Q: What does Boltzmann equation in r2SCAN+rVV10, with Pb's mass set to 72.6 give for PbSi3Te4 in R3m (temperature: 300, mass of: Pb, mass: 72.6)?
A: The orientation-averaged phonon thermal conductivity at room temperature from the Boltzmann transport equation using r²SCAN and a modified mass for one element is 1.25 W m-1 K-1, the r2SCAN Boltzmann-transport lattice thermal conductivity κl along the best-conducting direction at room temperature after mass substitution on one element is 1.30 W m-1 K-1, the smallest principal component of the lattice thermal conductivity tensor at room temperature from the Boltzmann transport equation with r²SCAN and a modified mass for one element is 1.16 W m-1 K-1, the ratio of κph along the most conductive direction to that along the least conductive at room temperature with one element assigned a different mass (Boltzmann transport, r²SCAN meta-GGA) is 1.12, the κ_lat (avg., isotopically pure, 300 K, r2SCAN-BTE, mass of one element modified) is 1.26 W m-1 K-1 and the average phonon linewidth-to-frequency ratio at room temperature from the r2SCAN Boltzmann transport equation with the mass of one element modified is 5.47 %.

Q: What does DFT (r2SCAN) give for PdAg2O2 in Immm?
A: The B0 is 106 GPa.

Q: What does hybrid DFT (HSE06) give for SbAs3Se6 in P21/m?
A: The calculated smallest direct band-gap energy Eg,dir is 1.08 eV.

Task: estimate the AMSET without the carriers' screening of phonons (r2SCAN's bands fitted to HSE06's, with spin-orbit coupling) result for Al2GeS in I-42d.
Answer: electron mobility at 600 K (AMSET) 76 cm² V⁻¹ s⁻¹, maximum n-type power factor at 600 K (AMSET) 18.9 μW/(cm K²), Seebeck coefficient calculated with AMSET at 600 K and an electron concentration of 10¹⁹ cm⁻³ -322 uV/K, peak dimensionless figure of merit for electron carriers at 600 K with an assumed phonon thermal conductivity κph 0.63, electron drift mobility along the second-best axis at T = 600 K from AMSET 70 cm² V⁻¹ s⁻¹ and Fröhlich scattering rate for electrons in the pristine material at 600 K 53.8 per ps

Q: What does DFT (r2SCAN) give for Al2ZnHf in P4/mmm?
A: The volumetric mass density is 7.58 g/cm³, the signed distance to the hull of all other phases (positive above) is -11 meV/atom, the cohesive energy is 4.20 eV per atom and the density of states at the Fermi energy is 0.24 per eV per atom.

Task: estimate the G₀W₀@r2SCAN result for 1T-SiTe2.
Answer: G0W0 electron lifetime at 2 eV 3.2 fs, electron λ_inel (2 eV, G₀W₀) 1.92 nm, electron λ_inel (5 eV, G₀W₀) 1.5 nm, G0W0 hole lifetime at 2 eV 2.5 fs and hole IMFP at 2 eV (G0W0) 1.7 nm

Task: estimate the Meep, on r2SCAN+rVV10 result for RhV6Si in Pm-3 (gap: HSE06).
Answer: mask's best-focus shift between two pitches 10.8 nm and dense-line contrast of the mask 92.5 %

Task: estimate the DFT (r2SCAN) result for TiRh2Ge in I4/mmm.
Answer: current spin polarization P (majority minus minority) 0.00 %, minimum plasma energy ħω_p over all directions 1.93 eV, ωp (maximum over directions) 4.28 eV, ρλ product 28.4 10⁻¹⁶ Ω m², ρ0λ along the optimal transport axis 15.0 10⁻¹⁶ Ω m² and highest ρλ among the transport axes 51.3 10⁻¹⁶ Ω m²

Q: What does r2SCAN+rVV10 give for Li3Ag2 in P4/mmm?
A: The plasma frequency ωp along a is 6.38 eV, the unscreened plasma frequency along b is 6.38 eV, the plasma frequency ωp along c is 6.47 eV and the ωp (maximum over directions) is 6.47 eV.

Task: estimate the isotropic Eliashberg theory in PBEsol result for SnInTe2 in R-3m.
Answer: superconducting transition temperature from isotropic Eliashberg theory 3.3 K

Task: estimate the the Wannier-Mott model (on r2SCAN's masses and permittivity) result for MgB4 in Pnma.
Answer: excitonic binding energy EB from the Mott–Wannier model 0.023 eV and exciton radius in the hydrogenic Wannier-Mott model 30.1 angstrom

Q: What does r2SCAN+rVV10 give for SnBeAg2Se4 in I-42m?
A: The B0 is 59 GPa.

Q: What does r2SCAN+D4 give for GaS2 in P-1?
A: The static k value is 8.

Task: estimate the r2SCAN+rVV10 result for Sn2BeMgP4 in I-4.
Answer: lattice contribution to the thermal conductivity at room temperature, maximized over direction (Boltzmann equation, r2SCAN functional) 20.58 W m-1 K-1

Task: estimate the G₀W₀@r2SCAN, with spin-orbit coupling where it matters, at 300 K result for In2AgAsS2 in Cc (start: r²SCAN, carriers: electrons).
Answer: m*_DOS (electrons, G0W0) 0.11 mₑ

Task: estimate the Boltzmann equation in r2SCAN+U result for delafossite FeCuO2 in R-3m (remark: without scattering by spins).
Answer: κL,max/κL,min at room temperature from the r²SCAN+U phonon BTE 1.90, smallest principal value of the lattice thermal conductivity tensor at room temperature from the Boltzmann transport equation with r²SCAN+U 17.14 W m-1 K-1 and orientation-averaged phonon thermal conductivity at room temperature from r²SCAN+U Boltzmann transport calculations 22.28 W m-1 K-1
When FeCuO2 (R-3m) is measured, the thermal conductivity is 8.6 W/(m K) (301 K).

Task: estimate the Boltzmann equation in the hybrid HSE06 result for defect chalcopyrite Ga2MnS4 (remark: without scattering by spins).
Answer: ratio of largest to smallest principal lattice thermal conductivity at room temperature from the phonon Boltzmann equation at the HSE06 level 1.44, HSE06-BTE phonon thermal conductivity at room temperature, minimised over all directions 10.26 W m-1 K-1 and κl,avg (HSE06, T = 300 K) 11.76 W m-1 K-1

Task: estimate the DFT (r2SCAN) result for NiErSi3 in Cmmm.
Answer: B0 133 GPa

Task: estimate the DFT (r2SCAN) result for PdO2 in P42/mnm.
Answer: volumetric mass density 7.16 g/cm³, signed distance to the hull of all other phases (positive above) 48 meV/atom, cohesive energy 3.65 eV per atom and density of states at the Fermi energy 0.63 per eV per atom
Experiment gives it a density of 7.44 g/cm³ (rutile, powder, pycnometric).

Task: estimate the DFT (r2SCAN) result for Ni4Mn in Cmmm.
Answer: ΔHf -0.2 eV per atom

Q: What does hybrid DFT (HSE06) give for TmLiSiO4 in Pnma (remark: 4f levels left out)?
A: The calculated smallest direct band-gap energy Eg,dir is 6.76 eV and the calculated E_gap with SO coupling is 6.73 eV.

Task: estimate the DFT (r2SCAN) result for Nb2Ca4O9 in P-3c1.
Answer: optical permittivity ε_opt 3.80, frequency of the lowest Γ-point optical mode 75 cm-1 and highest phonon frequency at Γ with the non-analytical term correction 763 cm-1

Q: What does r2SCAN+DMFT at 600 K with a fixed double counting, paramagnetic, with an assumed rate for phonons give for Ni13Fe3 in Im-3m?
A: The DMFT resistivity at 600 K is 69 μΩ·cm.

Q: What does DFT (r2SCAN) give for V2FeAgO7 in P-1?
A: The κ-weighted median phonon MFP (r2SCAN, BTE, 300 K) is 2.3 nm and the Γ_4ph/Γ_total of heat-carrying phonons at room temperature (r2SCAN, BTE) is 24.6 %.

Q: What does hybrid DFT (HSE06) give for ZnK2O2 in Ibam?
A: The net magnetic moment μ is 0.0 μ_B/atom.

Task: estimate the DFT (r2SCAN) result for monoclinic Li2SnO3 in C2/c.
Answer: volumetric mass density 5.03 g/cm³, signed distance to the hull of all other phases (positive above) -45 meV/atom and cohesive energy 4.55 eV per atom
Experiment gives it a density of 4.98 g/cm³ (β, single crystal, X-ray density, X-ray diffraction).

Task: estimate the DFT (r2SCAN) result for Cu4CsSe3 in P4/mmm.
Answer: B0 43 GPa

Task: estimate the DFT (r2SCAN) result for the (110) facet of Ca2Na5 in I4/mmm.
Answer: specific surface energy 0.3 J/m2

Q: What does a thermal average over PBEsol's bands (fitted to HSE06's, with spin-orbit coupling) give for Al5As3Se3 in Cm (carriers: both)?
A: The HSE06 hole conductivity mass m*_cond is 0.946 mₑ.

Q: What does r2SCAN+rVV10 give for BiSrSe2F in P21/m?
A: The B0 is 45 GPa.

Task: estimate the strained cells' levels (r2SCAN, without spin-orbit coupling) result for ZrOTe in P4/nmm.
Answer: deformation potential constant for holes 5.3 eV

Task: estimate the hybrid DFT (HSE06) result for MoYN2 in P-1.
Answer: calculated energy gap 1.0 eV